Calculated properties

Formula, Symmetry, System, Theory, Remark, Result, lab value
RbKLiP, P21/m, -, HSE06, -, mean atomic volume 30.1 Å^3/atom, -
Cs₂AgBiCl₆ double perovskite, -, -, PBEsol, -, orientationally averaged effective hole mass (harmonic average) 0.393 mₑ, -
Cu₄Al, "I4/m, #87", -, r2SCAN, -, E_f -0.16 eV atom⁻¹, -
BaCaZnS3, Cmcm, -, r2SCAN, -, E_f -1.94 eV atom⁻¹, -
HfV₃O₆, "R3̄, #148", -0.8% (0001) biaxial strain, HSE06, -, strain perpendicular to the (0001) plane 0.599 %, -
La₅ScSb₆, "C2/m, #12", -, PBEsol, -, E_f -1.17 eV atom⁻¹, -
Mg2Pb2SnSe5, I4/mmm, -, r2SCAN, -, theoretical E_g 0.44 eV, -
Mo₃Cr₂, "P4/mmm, #123", -, r2SCAN, -, density of states within about 0.2 eV of the Fermi energy 0.560 states/eV per atom, -
Zr₃GeP, "P1, #1", ordered Cm structure with 38% unlike-atom pairs, PET-OMAD-S (machine-learned potential), -, mean atomic volume 19.7 Å^3/atom, -
Hf3In5, Pmmm, -, PBEsol, -, density of states within about 0.2 eV of the Fermi energy 0.486 states/eV per atom, -
Hf₃CN₂, "C2/m, #12", -, PET-OMat-S (machine-learned potential), -, relative energy vs. the C2/m ordering with 50% heteroatomic pairs 3.665 meV atom⁻¹, -
SnPTe3, P-1, -, PET-OMAD-S (machine-learned potential), -, E_f -0.01 eV atom⁻¹, -
ScZr₈, "P6/mmm, #191", -, r2SCAN, -, E_f -0.04 eV atom⁻¹, -
orpiment (As₂S₃), "P2₁/c, #14", +2% (010) biaxial strain, r2SCAN+D3(BJ), -, theoretical E_g 2.18 eV, "unstrained As2S3 (orpiment, P21/c): band gap 2.6 eV (approximate)"
LiSbF₆, "Fm3̄m, #225", -, SevenNet-l3i5 (machine-learned potential), -, bulk modulus B 30 GPa, -
Pd₂Au₂Sn, "P3m1, #156", -, MACE-MPA-0 (machine-learned potential), without LO-TO splitting, maximum zone-center phonon frequency (no LO-TO splitting) 169 1/cm, -
TlGaF₆, "R3̄, #148", -, SevenNet-l3i5 (machine-learned potential), -, mean atomic volume 14.8 Å^3/atom, -
LaAuO₃, "Ama2, #40", -, HSE06+BSE, doubtful, lowest direct exciton binding energy 1.205 eV; first bright exciton energy E_X 2.992 eV, -
In₃AlSb₄, "P4/mmm, #123", -, MS-B86bl, doubtful, density of states within about 0.2 eV of the Fermi energy 0.520 states/eV per atom, -
VPd₂, "Immm, #71", -1% (010) biaxial strain, MEAM (force field), -, mean atomic volume 14.4 Å^3/atom, unstrained VPd2 (Immm): volume 14.18 Å³/atom (diffraction)
beta-InSe, P63/mmc, -2% uniaxial strain along [0001], PET-MAD-S 1.6+D3(BJ) (machine-learned potential), without LO-TO splitting, maximum zone-center phonon frequency (no LO-TO splitting) 233 1/cm, "unstrained InSe (P63/mmc): highest zone-centre phonon 226.7 cm⁻¹ (single crystal, Raman)"
TaMo₃Se₆Te₂, "Cm, #8", -, HSE06+D3(BJ), -, theoretical E_g 0.00 eV, -
P₂S₃, "Pnma, #62", -, r2SCAN+D3(BJ), -, orientationally averaged effective hole mass (harmonic average) 0.653 mₑ; median of the optical transition energies 3.601 eV, -
C3H6N10O3, P1, at 6 GPa, HSE06+D3(BJ), -, mean atomic volume 7.8 Å^3/atom, "C3H6N10O3 (P1) at ambient pressure: volume 9.53 Å³/atom (296 K, diffraction)"